DFT results

According to r²SCAN+D3(BJ), Al2SeSBr2 [P-1] has a formation enthalpy of -1.30 eV per atom. At the HSE06 level, K2MgZnF6 [Fm-3m] shows a calculated band gap E_g of 8.19 eV. At the PBEsol level, SrCd [Pm-3m] shows a lattice constant a of 3.975 Å, a density of 5.289 g/cc and a ⟨d_NN⟩ of 3.442 Å. Experimentally, it has a = 4.011 Å (CsCl type). According to r²SCAN+D4, MgZnO2 [R3m] (at 4 GPa) (remark: without LO-TO splitting) has a highest phonon wavenumber at q = 0 (without LO–TO splitting) of 582 1/cm. According to PBEsol, ZrS [P4/nmm] has a V/N of 17.3 Å³ per atom. In experiments on it, the volume is 19.88 Å³/atom (diffraction). At the HSEsol level, GaAl2N3 [Immm] (+1.5% biaxial strain in the (010) plane) shows a calculated band gap E_g of 3.88 eV. Experimentally, GaAl2N3 (alloy, P63mc) has a band gap of 4.87 eV (film, optical transmittance and reflectance). According to AM05, Mn2CoRu3Sn2 [Fmmm] (remark: doubtful: it includes the strain energy of another functional's geometry) has a formation enthalpy of 0.00 eV per atom. At the HSE06 level, LuInSe2 [R3m] ((0001) in-plane biaxial strain of +1%, no out-of-plane cell relaxation) shows a lowest optical-branch frequency at the BZ center (negative for an imaginary mode) of 37.02 1/cm. At the PET-MAD-S 1.6 (machine-learned potential) level, InSnSb [P6_3mc] shows a lowest optical-branch frequency at the BZ center (negative for an imaginary mode) of 42.74 1/cm. According to PET-OMAD-S (machine-learned potential), Al5PAsSb3 [Imm2] (remark: without LO-TO splitting) has a highest phonon wavenumber at q = 0 (without LO–TO splitting) of 387 1/cm. At the HSE06 level, Zn3Al2S5Se [R3] ((0001) plane strained biaxially by -0.5%) shows a calculated minimum direct band gap of 3.522 eV. According to r²SCAN+D3(BJ), K2MgH3F [Immm] ((001) plane strained biaxially by +2%) has a V/N of 15.6 Å³ per atom. According to sX-LDA, Sn2P2Te5 [P-3m1] has a V/N of 27.1 Å³ per atom. According to r2SCAN, Cs2RbTlPd2S4 [Cm] has a frequency of the highest optical mode at Γ in the computed cell of 314.1 1/cm and an excess enthalpy over a mechanical mixture of Imm2 CsRbPdS2 and Imm2 CsTlPdS2 of -3.260 meV per atom. At the LDA level, HgMoO4 [C2/c] shows a calculated band gap E_g of 2.38 eV. According to TM, TiHf4AlC2 [P-6m2] has a V/N of 16.4 Å³ per atom.